Computed values

## CuPt-ordered Ga<sub>2</sub>SbAs in R3m, No. 160
HSE06 results
calculated E<sub>g</sub>: 0.0 eV
measured: GaAs0.5Sb0.5 (alloy, F-43m): band gap = 0.81 eV

## Ti5W3 in Im-3m
PET-OMat-S (machine-learned potential) results
V/N: 16 A^3/atom

## RbGeBrI2 in Cm, +3.6% uniaxial strain along [001], other dimensions held
PBEsol results
remark: doubtful
strain energy: 3.033 meV per atom

## SrHfMo<sub>2</sub>P<sub>6</sub> in Pma2, No. 28, under biaxial strain of +1% in the (001) plane
PBE results
calculated E<sub>g</sub>: 0.0 eV

## K<sub>2</sub>S<sub>3</sub> in Cmc2<sub>1</sub>, No. 36
PBE results
lowest optical-branch frequency at the BZ center (negative for an imaginary mode): 56.86 cm⁻¹

## CuAu-I ordered GaInAs<sub>2</sub> in P-4m2, No. 115, under biaxial strain of -1% in the (001) plane
PBEsol results
V/N: 25 A^3/atom

## Hg<sub>6</sub>ZnS<sub>7</sub> in I-4m2, No. 119
Stillinger-Weber (force field) results
V/N: 24 A^3/atom

## MnTe in P6<sub>3</sub>/mmc, No. 194
LDA (VWN) results
max. atomic spin moment m<sub>s</sub>: 3.500 μB
measured: ordered moment = 4.62 μB (for Mn, at 2 K, by neutron diffraction, on a single crystal)